Simulation summary

formula; space group; functional; result; measured
LiGe2N3; Cmc21; HSE06 with spin-orbit coupling; "spin splitting at the conduction edge in HSE06 0.000 meV; band gap with spin-orbit coupling in HSE06 4.16 eV; share of the valence edge's spins on one axis in HSE06 94 %; spin splitting at the valence edge in HSE06 3 meV; linear coefficient of the valence edge's spin splitting in HSE06 0.06 eV Å; linear coefficient of the conduction edge's spin splitting in HSE06 0.01 eV Å"; band gap 4.16 eV
PN2H; P212121; HSE06 with spin-orbit coupling; "spin splitting at the conduction edge in HSE06 0.000 meV; band gap with spin-orbit coupling in HSE06 6.20 eV; spin splitting at the valence edge in HSE06 0.000 meV; linear coefficient of the valence edge's spin splitting in HSE06 0.01 eV Å; linear coefficient of the conduction edge's spin splitting in HSE06 0.01 eV Å; excess of the least direct gap over the band gap with spin-orbit coupling in HSE06 0.00 eV"; -
ZrSnSe4; P-3m1; HSE06 with spin-orbit coupling; "spin splitting at the conduction edge in HSE06 0.000 meV; band gap with spin-orbit coupling in HSE06 0.75 eV; spin splitting at the valence edge in HSE06 0.000 meV; linear coefficient of the valence edge's spin splitting in HSE06 0.00 eV Å; linear coefficient of the conduction edge's spin splitting in HSE06 0.00 eV Å; excess of the least direct gap over the band gap with spin-orbit coupling in HSE06 0.79 eV"; -
NaCu2NbS4; Ama2; HSE06 with spin-orbit coupling; "spin splitting at the conduction edge in HSE06 0.000 meV; band gap with spin-orbit coupling in HSE06 2.70 eV; spin splitting at the valence edge in HSE06 0.000 meV; linear coefficient of the valence edge's spin splitting in HSE06 0.01 eV Å; excess of the least direct gap over the band gap with spin-orbit coupling in HSE06 0.02 eV; valley splitting of the valence edge in HSE06 0.000 meV"; -